[DFT (PBEsol)] rhombohedral LiCoSe2 in R-3m: calculated smallest direct gap = 0.556 eV
[DFT (r2SCAN)] high-pressure clinoenstatite (MgSiO3) in C2/c, +2% biaxial strain in the (100) plane, other dimensions held: calculated smallest direct gap = 5.412 eV [observed: unstrained MgSiO3 (enstatite, Pbca): band gap = 8.8 eV (300 K, normal-incidence specular reflectance)]
[DFT-LDA] cinnabar CdTe, under +3.6% shear between [11-20] and [0001] (remark: doubtful: the gap is so narrow that the bands may be crossed or inverted): calculated smallest direct gap = 0.135 eV [observed: unstrained CdTe (cubic, F-43m): band gap = 1.45 eV]
[hybrid DFT (HSE06)] BaPbIn4O8 in Pm: calculated smallest direct gap = 3.477 eV
[M08-SO] triclinic C16H11N3 in P-1, at 1 gigapascals: calculated smallest direct gap = 4.751 eV
[B1WC] trigonal Pd3Nb2S8 in P-3m1: calculated smallest direct gap = 2.342 eV
[hybrid DFT (HSE06)] Li2GeF6 in R3: calculated smallest direct gap = 9.064 eV
[hybrid DFT (HSE06)] Ruddlesden-Popper Sr2SnO4 in I4/mmm, at 3 gigapascals: calculated smallest direct gap = 5.139 eV, median energy of the optical transitions = 11.16 eV [observed: Sr2SnO4 (Cmce) at ambient pressure: optical gap = 4.6 eV (roughly, at an unstated temperature, by optical absorption)]
[hybrid DFT (HSE06)] Ga2TaSbO8 in Cmmm, at 3 GPa: calculated smallest direct gap = 3.614 eV
[DFT (PBEsol)] monoclinic Cu2SiS3 in Cc, (001)-plane biaxial strain: +3%, cell clamped out of plane: calculated smallest direct gap = 0.927 eV [observed: unstrained Cu2SiS3 (Cc): band gap = 2.56 eV (powder)]
[rev-vdW-DF2] rhombohedral Al2CF2 in R-3m: calculated smallest direct gap = 0.880 eV
[hybrid DFT (HSE06)] HfTi2Fe3Co3Ga3 in Imm2: calculated smallest direct gap = 1.002 eV
[hybrid DFT (HSE06)] monoclinic FeSbSe in P21/c, (001) biaxial strain, ε = -1.2%: calculated smallest direct gap = 1.529 eV, energy relative to the unstrained cell = 4.841 meV/atom, mean in-plane stress, positive in tension = -3.693 GPa
[HSE06+D3] C2HgN2 in I-42d: calculated smallest direct gap = 6.488 eV, hole mass (harmonic mean over directions) = 2.268 m_e
[HSE06+D3(BJ)] monoclinic C9H14F6N2O4 in P21: calculated smallest direct gap = 6.747 eV
[HSEsol] monoclinic C8H7SbO2 in P21: calculated smallest direct gap = 3.258 eV
[HISS] tetragonal CTe2 in P41212, at 2 gigapascals: calculated smallest direct gap = 1.144 eV
[MN12-SX] trigonal MgHfF6 in P-31c: calculated smallest direct gap = 10.32 eV, median energy of the optical transitions = 16.36 eV
[DFT (r2SCAN)] TlAlPo2 in I4/mcm, +4.5% biaxial strain in the (001) plane: calculated smallest direct gap = 0.421 eV
[HSE06+D3] trigonal AlAsSiS in P3m1, (0001) biaxial strain, ε = +0.5%: calculated smallest direct gap = 2.763 eV, hole mass (harmonic mean over directions) = 0.532 m_e, median energy of the optical transitions = 5.846 eV, energy relative to the unstrained cell = 0.562 meV/atom, mean in-plane stress, positive in tension = 0.707 GPa
[evGW0@PBEsol] trigonal W2Mo2SeTe7 in P3m1, +2% axial strain in the [1-100] direction: calculated smallest direct gap = 0.907 eV
[SG4] triclinic C20H10N4O2 in P-1, at 2 gigapascals: calculated smallest direct gap = 1.106 eV
[GW (G0W0 from r2SCAN)] triclinic C16H22O8 in P-1: calculated smallest direct gap = 5.484 eV
[DFT (PBEsol)] monoclinic Ba2UP2O10 in C2/m, (100) biaxial strain, ε = +1.5%: calculated smallest direct gap = 2.324 eV
[evGW0@r2SCAN] trigonal CdHgZn4Se6 in P3m1: calculated smallest direct gap = 1.228 eV
[DFT-LDA] SiP2O6F2 in P-3, +0.75% biaxial strain in the (0001) plane: calculated smallest direct gap = 6.772 eV
[r2SCANh] W3Se3S2Te in Cm: calculated smallest direct gap = 1.856 eV, median energy of the optical transitions = 4.996 eV
[r2SCAN+D3(BJ)] trigonal PbMg5Se4Te2 in P3m1: calculated smallest direct gap = 1.930 eV
[AM05] monoclinic MgZn2InGaO6 in Pm, (001) biaxial strain, ε = +1.5%: calculated smallest direct gap = 1.067 eV
[evGW@r2SCAN] monoclinic Ag2CO3 in P21/m, +2% axial strain in the [001] direction: calculated smallest direct gap = 3.661 eV
[DFT (PBEsol)] Pb3Be3S2Se4 in Cm, -0.75% uniaxial strain along [010]: calculated smallest direct gap = 1.378 eV
[hybrid DFT (HSE06)] orthorhombic Sb2O2Se in Immm (remark: doubtful): calculated smallest direct gap = 0.878 eV